DFT results

Within HSE06 hybrid DFT, PrH₃O₃ (P6₃/m, No. 176) is found to have a net spin moment of 0.29 μB per atom. Within HSE06@PBE, BiTeI (P3m1) is found to have a calculated min. direct gap of 1.693 eV. Measurements on BiTeI (P-3m1) find a band gap of 0.38 eV. Ga5P4As (Cm) was studied in SevenNet-l3i5 (machine-learned potential), where its volume per atom equals 21.3 A^3/atom. Within PBE0@PBE, germanium dioxide (I4₁/amd, No. 141) is found to have a calculated largest energy gap near the Fermi level of 4.938 eV and a calculated energy of the lowest unoccupied state relative to the highest occupied state of 4.938 eV. In the lab, GeO2 (rutile, P42/mnm) shows a band gap of 4.68 eV (10 K, optical absorption). AlIn₂PAs₂ (Cm, No. 8) was studied in DFT (PBE), where its softest optical mode frequency at q = 0 (negative if unstable) equals 58.71 cm^-1. Mo3WSe12 (P4) was studied in GFN1-xTB (tight binding), where its electron effective mass equals 1.32 m₀. Within rev-vdW-DF2, an isolated sheet of Pb₃SnO₄ (I4mm, No. 107) (2 layers) (remark: doubtful) is found to have an EA of 3.43 eV. Within MACE-MPA-0 (machine-learned potential), NbTaNaKO₆ (F4̄3m, No. 216) is found to have a highest Γ-point phonon frequency of the simulation cell of 895.1 cm^-1. The (110) surface of tantalum phosphide (I4₁md, No. 109) (8.3 Å film) was studied in r2SCAN meta-GGA, where its mean nearest-neighbour distance equals 2.471 Å, its geometric slab thickness excluding atomic radii equals 7.319 Å and its shortest interatomic distance equals 2.368 Å. Within LAK, the (112̄0) surface of alpha-germanium telluride (R3m, No. 160) (6.3 Å film) is found to have an ionization energy of 4.97 eV. The (001) surface of rock-salt zinc oxide (13.0 Å film) was studied in r2SCAN meta-GGA, where its ionization energy equals 5.38 eV. Experimentally, ZnO (P63mc) has an ionisation energy of 7.3 eV (n-type, photoelectric emission). Within AM05, a neutral nitrogen interstitial defect (Nᵢ) in Al₆MoTi (C2/m, No. 12) (24-atom cell) is found to have an average DOS within approximately ±0.4 eV of the Fermi level of 0.370 states/eV per atom.